formula  space group  system  method  remark  volume [Å³/atom]  observed
HfTiAsB  P63mc  -  OFR2  -  15  -
Zn3Hg3S4Se2  #156  -0.75% axial strain in the [11-20] direction  HSE  -  24  -
BeSiSb2  Pmm2  -  r²SCAN  -  25  -
CdLaCsTe3  #63  +0.75% axial strain in the [100] direction  r²SCAN  -  41  unstrained CdLaCsTe3 (Cmcm): volume 39.28 Å³/atom (293 K, diffraction)
Al4In3P4As3  #160  -  GFN1-xTB (tight binding)  -  24  -
Re3TaS5Te3  #6  -  r²SCAN+D3(BJ)  -  21  -
Zn3Be3S4Te2  #156  (0001) plane strained biaxially by +0.75%  PET-OMat-S (machine-learned potential)  -  20  -
C12H10N2Te2  #1  under 3 GPa  PET-OMAD-S+D3(BJ) (machine-learned potential)  -  9  -
Eu4Sb2O  #139  (001) plane strained biaxially by +0.8%  GGA-PBEsol  -  27  -
Mo3TaSe8  #44  -  r²SCAN+rVV10  -  21  -
ordered AlSb0.8As0.2  #166  -  HSE12s  -  22  -
SnGeSSe  Pm  -  rev-vdW-DF2  -  24  -
ordered Al2S2Te0.5Se0.5  #8  -  HSE06+D3  -  23  -
Sr4HgPb2  R-3m  -  r²SCAN  -  38  -
PbGe2Br6  #12  -  GGA-PBEsol  doubtful: it relaxed to a cell whose proportions differ from the given one's by over 8%  42  -
GeSiC2  Pmm2  -  TPSS  -  12  -
MoTa2Ti  #71  -  PET-OMat-S (machine-learned potential)  -  17  -
SnPdTi6  #143  -  PET-OMat-S (machine-learned potential)  -  17  -
AgSe  #87  -2.4% axial strain in the [001] direction  PET-OMAD-S (machine-learned potential)  -  24  -
Ta2Se3  #11  (001) plane strained biaxially by -3%  PET-OMat-S (machine-learned potential)  -  20  -
Pb5CoGd  #123  -  r²SCAN  -  27  -
AlNaS2  #164  -  PBEsol+D3(BJ)  -  17  -
V6NO  R-3  -  HSE  -  11  -
Sr4AsBr5  #12  -  BLYP  -  41  -